DFT results

| crystal | symmetry | theory | average volume per atom [Å^3/atom] | experimental value |
|---|---|---|---|---|
| AlGa3O6 | R-3 | r²SCAN | 9.4 | - |
| Na3LiN12 | P422 | r²SCAN | 12.0 | - |
| InCu2SeS2 | Cc | r²SCAN | 20.8 | - |
| RbKHfTaON3 | Pbca | r²SCAN | 19.3 | - |
| rhombohedral Sb2Te3 | R-3m | rev-vdW-DF2 | 32.7 | volume 31.97 Å³/atom (302 K, diffraction) |
| Ta4BaK3O12 | Im-3m | r²SCAN | 13.0 | - |
| Ni3H2Se | P4/nmm | r²SCAN | 10.3 | - |
| Ta2Ti2Sr3KO12 | R-3m | r²SCAN | 12.5 | - |